Task: estimate the PBEsol result for AlAs5Ga2In2 in Imm2.
Answer: calculated smallest direct gap 0.258 eV

Q: What does MACE-MPA-0 (machine-learned potential) give for MgS2Te4Zn5 in P3m1?
A: The V/N is 27.4 A^3/atom.

Q: What does r2SCAN give for AlPdTi in P63/mmc?
A: The formation energy from the elements is -0.70 eV/atom.

Q: What does HSE06 give for Al2GaInN4 in C2/m?
A: The calculated energy gap is 3.45 eV.

Task: estimate the LDA result for B19 AuTi martensite ((001) plane strained biaxially by +0.5%).
Answer: magnetization M 0.23 μB per atom

Task: estimate the SevenNet-0 (machine-learned potential) result for Cl3K2Tl in Immm ((100) plane strained biaxially by +1%).
Answer: V/N 33.3 A^3/atom

Q: What does SOGGA give for AgAlZr in P-6m2?
A: The V/N is 18.1 A^3/atom.

Q: What does SevenNet-0 (machine-learned potential) give for CN3Nb3Ta in P3m1?
A: The stiffness matrix element C44 is 14.07 GPa, the Poisson's ratio (Hill) is 0.444, the polycrystalline longitudinal elastic wave velocity vl is 5.694 km/s, the transverse acoustic velocity vT in polycrystalline form is 1.814 km/s and the Debye characteristic temperature from elastic data is 257.3 K.

Task: estimate the PBEsol result for SSeTlY in P-6m2 (-3.6% strain applied along the [0001] axis).
Answer: V/N 26.0 A^3/atom

Q: What does r2SCAN give for OTi6 in P-31m?
A: The V/N is 15.2 A^3/atom.
When it is measured, the volume is 15.43 Å³/atom (diffraction).

Task: estimate the optPBE-vdW result for AsGaIn4Sb4 in Imm2 ((001) plane strained biaxially by +2.4%).
Answer: V/N 35.0 A^3/atom

Task: estimate the MACE-MPA-0 (machine-learned potential) result for AlLaPd in P-6m2.
Answer: polycrystalline shear modulus in the Voigt-Reuss-Hill approximation 15.61 GPa, isotropic Young's modulus in the Voigt–Reuss–Hill (VRH) scheme 43.29 GPa, stiffness matrix element C11 91.37 GPa, stiffness matrix element C12 75.37 GPa, stiffness matrix element C13 51.94 GPa and stiffness matrix element C33 63.67 GPa

Task: estimate the HSE06 result for AuSnTiZn in Pmmm.
Answer: frequency of the lowest Γ-point optical mode (negative values denote imaginary frequencies) 40.65 cm⁻¹

Q: What does LDA give for AgLaMgY in P4mm?
A: The calculated energy gap is 0.00 eV.

Q: What does LDA give for AsBGaN in Pmc21?
A: The density of states N(E) averaged over approximately EF ± 0.2 eV is 0.058 states/eV per atom.

Q: What does BEEF-vdW give for Cd3FeIr2 in P4/mmm (remark: not the ground state; without LO-TO splitting)?
A: The top zone-centre optical mode is 198 cm⁻¹.